First-principles data

r2SCAN run on cubic Ba₄Zn₅Ge₂₉ in No. 216 finished: atomic volume = 24.8 A^3/atom
r2SCAN run on triclinic Cu₂V₆O₁₅ in No. 2 finished: atomic volume = 11.5 A^3/atom
r2SCAN run on cubic VBe₃ in No. 221 finished: atomic volume = 9.4 A^3/atom
r²SCAN+rVV10 run on monoclinic CoPtGa₂Te₆ in No. 6 finished: atomic volume = 26.2 A^3/atom
r²SCAN+U+rVV10 run on V2MoO7 in Cc finished: atomic volume = 10.5 A^3/atom
r2SCAN run on rhombohedral Ti₄VMoC₃N₃ in No. 160 finished: atomic volume = 9.6 A^3/atom
r²SCAN+U+rVV10 run on triclinic FeSeCl₇ in No. 1 finished: atomic volume = 26.6 A^3/atom [experimental value: volume = 27.82 Å³/atom (diffraction)]
r2SCAN run on trigonal La₃O₄ in No. 164 finished: atomic volume = 17.8 A^3/atom
r²SCAN+rVV10 run on triclinic Au₂(O₂)F₆ in No. 2 finished: atomic volume = 14.2 A^3/atom
r2SCAN run on orthorhombic CrMoN₂ in No. 31 finished: atomic volume = 9.5 A^3/atom
r²SCAN+rVV10 run on monoclinic Ru₃P₄ in No. 11 finished: atomic volume = 14.4 A^3/atom
r²SCAN+U run on ZnCrF4 in P2/c finished: atomic volume = 12.0 A^3/atom
rev-vdW-DF2 run on Sb5B24O2N22Br6F in P1 finished: atomic volume = 14.5 A^3/atom
optB86b-vdW run on triclinic Ag₃RuS₈ in No. 1 finished: atomic volume = 19.9 A^3/atom
r²SCAN+rVV10 run on Cu5GaO3S in P-1 finished: atomic volume = 12.6 A^3/atom
r²SCAN+rVV10 run on orthorhombic CuMg₃SbF₅ in No. 31 finished: atomic volume = 12.9 A^3/atom
r2SCAN run on Ca5GeP2 in Pnma finished: atomic volume = 26.8 A^3/atom
r2SCAN run on orthorhombic Re₅Tc₄Ge in No. 38 finished: atomic volume = 14.4 A^3/atom
r2SCAN run on Cu2MnAl-type Ti₂MnAl finished: atomic volume = 14.6 A^3/atom
r²SCAN+rVV10 run on monoclinic LiInI₄ in No. 14 finished: atomic volume = 37.8 A^3/atom [experimental value: volume = 40.04 Å³/atom (diffraction)]
r2SCAN run on orthorhombic Ga₂GeO₅ in No. 58 finished: atomic volume = 12.3 A^3/atom
r²SCAN+rVV10 run on tetragonal MgAlSb in No. 129 finished: atomic volume = 22.2 A^3/atom
r²SCAN+U run on CuMoF5 in C2/c finished: atomic volume = 13.8 A^3/atom
r2SCAN run on orthorhombic SrTiNb₂N₅ in No. 63 finished: atomic volume = 13.2 A^3/atom
r2SCAN run on monoclinic MgAl₃GeN₅ in No. 6 finished: atomic volume = 10.9 A^3/atom
r²SCAN+rVV10 run on rhombohedral K₁₆LiV₈Mn₇H₄₈ in No. 160 finished: atomic volume = 12.7 A^3/atom
r2SCAN run on triclinic YbMnSiO₅ in No. 2 finished: atomic volume = 11.0 A^3/atom
r²SCAN+U run on orthorhombic Ni₂NbO₅ in No. 61 finished: atomic volume = 10.6 A^3/atom
r²SCAN+rVV10 run on FeIn2Se3S in Pc finished: atomic volume = 24.9 A^3/atom
r²SCAN+rVV10 run on monoclinic TiRuS₃ in No. 11 finished: atomic volume = 16.5 A^3/atom
r2SCAN run on trigonal Cu₂₀Zn₃Be₇O₄₀ in No. 156 finished: atomic volume = 9.2 A^3/atom
r²SCAN+rVV10 run on monoclinic BiSbSe₄ in No. 12 finished: atomic volume = 27.7 A^3/atom